{"formula": "Sc6CoSn2", "sg": "P-62m, No. 189", "xc": "r2SCAN", "E_form [eV per atom]": -0.49}
{"formula": "K2HfSe3", "sg": "C2/m, No. 12", "xc": "r2SCAN+rVV10", "E_form [eV per atom]": -1.57}
{"formula": "NdCu4Ag", "sg": "F-43m, No. 216", "xc": "r2SCAN", "absorptive part of the interband relative permittivity at 3 eV": 10, "absorptive part of the interband relative permittivity at 5 eV": 7.2}
{"formula": "Sc4Ru2PdSn", "sg": "R-3m, No. 166", "case": "99Ru Mössbauer resonance", "xc": "r2SCAN", "δ(Ru) relative to metallic Ru [mm/s]": -0.08, "Ru Mössbauer quadrupole coupling constant e²qQ [mm/s]": -0.05, "Ru-site Vzz [×10²¹ V/m²]": -0.62, "η of the EFG at Ru": 0.00}
{"formula": "YSc2Au4Si4", "sg": "Immm, No. 71", "xc": "r2SCAN", "elastic constant C44 [GPa]": 57.6, "elastic constant C55 [GPa]": 46.8, "elastic constant C66 [GPa]": 76.5}
{"formula": "La2Ni6ZnGe", "sg": "C2/m, No. 12", "xc": "r2SCAN", "E_form [eV per atom]": -0.34}
{"formula": "LaY2Mg3RhIr2", "sg": "Amm2, No. 38", "xc": "r2SCAN", "E_form [eV per atom]": -0.67}
{"formula": "ZrPd12In3", "sg": "P4/mmm, No. 123", "xc": "r2SCAN", "electronic DOS at the Fermi energy [per eV per atom]": 0.56}
{"formula": "Al2C", "sg": "P-3m1, No. 164", "xc": "r2SCAN", "Fermi-level DOS projected onto Al 3p orbitals (per eV per Al atom)": 0.098, "Fermi-level DOS projected onto C 2p orbitals (per eV per C atom)": 0.14}
{"formula": "MgAg3Sn", "sg": "Cmcm, No. 63", "xc": "r2SCAN", "bandwidth of hyperbolic dispersion [eV]": 0.00, "average interband contribution to Im(ε) in the 800–2500 nm range": 39}
{"formula": "ScHf2Zr8", "sg": "P-1, No. 2", "xc": "r2SCAN", "Sc-site Vzz [×10²¹ V/m²]": -1.67, "η of the EFG at Sc": 0.88, "Sc quadrupolar coupling constant CQ (absolute value) [MHz]": 8.90, "highest nuclear quadrupole resonance frequency of scandium [MHz]": 1.75, "Hf-site Vzz [×10²¹ V/m²]": -8.40, "η of the EFG at Hf": 0.51}
{"formula": "HfCo7", "sg": "P4/mmm, No. 123", "xc": "r2SCAN", "minimum Co–Co interatomic distance [Å]": 2.41, "NN Hf–Co separation [Å]": 2.58}
{"formula": "RaEuSi4N7", "sg": "P63mc, No. 186", "xc": "r2SCAN", "Ra-site Vzz [×10²¹ V/m²]": -0.92, "η of the EFG at Ra": 0.72}
{"formula": "Mn12O7F17", "sg": "P1, No. 1", "xc": "r2SCAN+U", "[1−10]-direction electron mass [m0]": 4.0}
{"formula": "WMoTeSe3", "sg": "P3m1, No. 156", "xc": "r2SCAN+rVV10", "B/G": 1.37, "longitudinal acoustic velocity [km s⁻¹]": 3.42, "transverse speed of sound [km s⁻¹]": 2.08, "Debye velocity [km s⁻¹]": 2.30, "TD [K]": 245, "glass limit of κ_lat [W/(m K)]": 0.54}
{"formula": "Mg2HfPd9", "sg": "P4/mmm", "xc": "r2SCAN", "average Bader volume per Mg atom [Å3]": 5.5, "average Bader volume per Hf atom [Å3]": 12.2, "average Bader volume per Pd atom [Å3]": 18.0}
{"formula": "Tl3NpSe4", "sg": "C2/c", "xc": "r2SCAN+rVV10", "cell volume per atom [Å³ per atom]": 29.7}
{"formula": "Ca2SnTe3", "sg": "P-3m1, No. 164", "xc": "r2SCAN+rVV10", "electron effective mass for density of states calculations [m0]": 1.2, "effective conduction band density of states (300 K) [per cm³]": 3.2e+19, "ΔE to next CB [eV]": 0.29, "effective mass of holes [m0]": 0.41, "hole density-of-states effective mass [m0]": 0.38, "300 K effective density of valence-band states NV [per cm³]": 5.9e+18}
{"formula": "LiMn2O2(SO4)2", "sg": "P1, No. 1", "xc": "r2SCAN+U", "energy above the convex hull [meV per atom]": 76, "density [g/cm3]": 3.29}
{"formula": "Co2Al3", "sg": "I4/mmm, No. 139", "xc": "r2SCAN", "cell volume per atom [Å³ per atom]": 12.2}
{"formula": "YMo2Al4", "sg": "I4/mmm", "xc": "r2SCAN", "bulk modulus K [GPa]": 141}
{"formula": "Nb4Sn2C", "sg": "Pbam", "xc": "r2SCAN", "NN Nb–C separation [Å]": 2.17, "NN Nb–Sn separation [Å]": 2.83}
{"formula": "dinickel boride", "sg": "C2/m, No. 12", "xc": "r2SCAN", "450 nm reflectance [%]": 49, "550 nm reflectance [%]": 55, "633 nm reflectance [%]": 59, "650 nm reflectance [%]": 60}
{"formula": "K2GaB5O10·4H2O", "sg": "C2221, No. 20", "xc": "r2SCAN", "cell volume per atom [Å³ per atom]": 10.9, "experiment": "volume = 11.22 Å³/atom (291 K, diffraction)"}
{"formula": "Pb2YTaO6", "sg": "C2/m, No. 12", "xc": "r2SCAN shifted to the HSE06 gap + spin-orbit coupling", "n(0)": 2.38, "electronic contribution to the dielectric constant": 5.68, "refractive index at 589 nm": 2.50, "static electronic birefringence": 0.040, "birefringence (λ = 589 nm)": 0.058, "Abbe number": 16}
{"formula": "Cs2HfIBr5", "sg": "I4mm, No. 107", "xc": "r2SCAN+rVV10 shifted to the HSE06 gap", "lowest photon energy with direct absorption coefficient α_dir ≥ 1 μm⁻¹ [eV]": 3.75, "computed E_onset − Eg [eV]": 0.02, "lowest photon energy with direct absorption coefficient α_dir ≥ 10 μm⁻¹ [eV]": 4.11, "direct-transition absorption coefficient α(589 nm) [per μm]": 0.00, "ideal solar cell efficiency η (thickness L = 0.5 μm, direct absorption) [%]": 0.4}
{"formula": "DyAl3", "sg": "R-3m, No. 166", "xc": "r2SCAN", "minimum Al–Al interatomic distance [Å]": 2.71, "NN Dy–Al separation [Å]": 3.01}
{"formula": "germanium difluoride", "sg": "P212121, No. 19", "xc": "HSE06", "computed direct band gap [eV]": 5.56, "computed band gap including spin-orbit coupling [eV]": 5.15}
{"formula": "Na2LiBiCl6", "sg": "R3", "xc": "r2SCAN+rVV10", "cell volume per atom [Å³ per atom]": 24.6}
{"formula": "SrCaLaBiO6", "sg": "Pc, No. 7", "xc": "r2SCAN", "Sr-site Vzz [×10²¹ V/m²]": -5.97, "η of the EFG at Sr": 0.22, "Sr quadrupolar coupling constant CQ (absolute value) [MHz]": 44.0, "highest nuclear quadrupole resonance frequency of strontium [MHz]": 7.31, "Ca-site Vzz [×10²¹ V/m²]": -0.79, "η of the EFG at Ca": 0.77}
{"formula": "Cd2PaPuO8", "sg": "Cmmm, No. 65", "xc": "r2SCAN shifted to the HSE06 gap", "na(589 nm)": 2.42, "nb(589 nm)": 2.20, "n (E ∥ c, λ = 589 nm)": 2.56}
{"formula": "TiGeVO6", "sg": "P42nm, No. 102", "xc": "r2SCAN+U", "Ti-site Vzz [×10²¹ V/m²]": 2.19, "η of the EFG at Ti": 0.04, "Ti quadrupolar coupling constant CQ (absolute value) [MHz]": 13.1, "highest nuclear quadrupole resonance frequency of titanium [MHz]": 2.80, "Ge-site Vzz [×10²¹ V/m²]": -1.60, "η of the EFG at Ge": 0.06}